| formula | space group | system | experimental value | theory | remark | result |
|---|---|---|---|---|---|---|
| RbCr3TaO9 | Pmn21 | - | - | DFT-r2SCAN | - | net magnetization 0.43 μ_B/atom |
| Mo$_{2}$N | #166 | - | Mo2N (phase not stated): density = 9.46 g/cm³ | DFT-r2SCAN | - | density ρ 9.496 g/cc; ⟨d$_{NN}$⟩ 2.148 Å; a 2.885 Å; c-axis lattice parameter 14.99 Å; mean bond length between the Mo site and its 3 nearest neighbours 2.148 Å |
| SnBiSbS4 | I-4m2 | - | - | DFT-PBEsol | - | V/N 24.8 Å3/atom |
| GdRhIn$_{4}$ | #51 | - | - | PBE+U | - | E$_{form}$ -0.39 eV/atom |
| Hf$_{2}$Zr$_{3}$VN$_{6}$ | #5 | - | - | DFT-PBEsol | - | V/N 11.2 Å3/atom |
| WSSe | #6 | -3.6% biaxial strain in the (001) plane | WSSe (Janus 2H-type monolayer, P3m1): highest zone-centre phonon = 423 cm⁻¹ (monolayer, 10 K, Raman) | r2SCAN+D3(BJ)-ATM | without LO-TO splitting | highest phonon wavenumber at q = 0 (without LO–TO splitting) 440 1/cm |
| KMgBi | #129 | +2.25% shear strain between [100] and [001] | - | DFT-r2SCAN | - | strain energy per atom 0.560 meV atom⁻¹; τ$_{shear}$ 0.239 GPa |
| rutile-type SiO$_{2}$ | - | - | volume = 7.75 Å³/atom (diffraction) | DFT-PBE | - | V/N 8.1 Å3/atom |
| Be$_{3}$InPAs$_{2}$ | #187 | - | - | DFT-r2SCAN | - | DOS near E$_{F}$ (about ±0.2 eV) 0.286 states/eV per atom |
| B2 CsCl | - | +0.75% biaxial strain in the (111) plane | unstrained CsCl (Pm-3m): band gap = 8.4 eV (approximate, exciton absorption not clearly separated, optical absorption) | B3PW91 | - | calculated E$_{g}$ (direct) 7.074 eV |
| ordered Sn$_{0.75}$Ge$_{0.25}$O$_{2}$ | #47 | +1.5% shear strain between [001] and [010] | - | revPBE+D3 | - | effective mass of electrons 0.23 m_e |
| rock-salt ScN | - | +1.2% uniaxial strain along [110] | ScN (Fm-3m): highest zone-centre phonon = 340.7 cm⁻¹ (film, spectroscopic ellipsometry) | DFT-PBEsol | without LO-TO splitting | highest phonon wavenumber at q = 0 (without LO–TO splitting) 315 1/cm |
| wurtzite CdS | - | +4.5% shear strain between [11-20] and [0001] | CdS (F-43m): highest zone-centre phonon = 246 cm⁻¹ (film, 4.1 nm, 100 K, in situ resonant Raman) | PBE+D3(BJ) | without LO-TO splitting | highest phonon wavenumber at q = 0 (without LO–TO splitting) 291 1/cm |
| ordered GeBi$_{2}$Se$_{1.5}$Te$_{2.5}$ | #160 | - | - | optB88-vdW | - | E$_{form}$ -0.06 eV/atom |
| ordered W$_{0.5}$Mo$_{0.5}$O$_{3}$ | #123 | - | - | DFT-PBE | - | a 3.822 Å; c-axis lattice parameter 7.644 Å; density ρ 5.589 g/cc; ⟨d$_{NN}$⟩ 1.910 Å |
| NiW3 | Fm-3m | - | - | DFT-PBE | - | lowest q = 0 optical phonon frequency ν$_{opt}$ (minus sign if imaginary) 102.6 1/cm |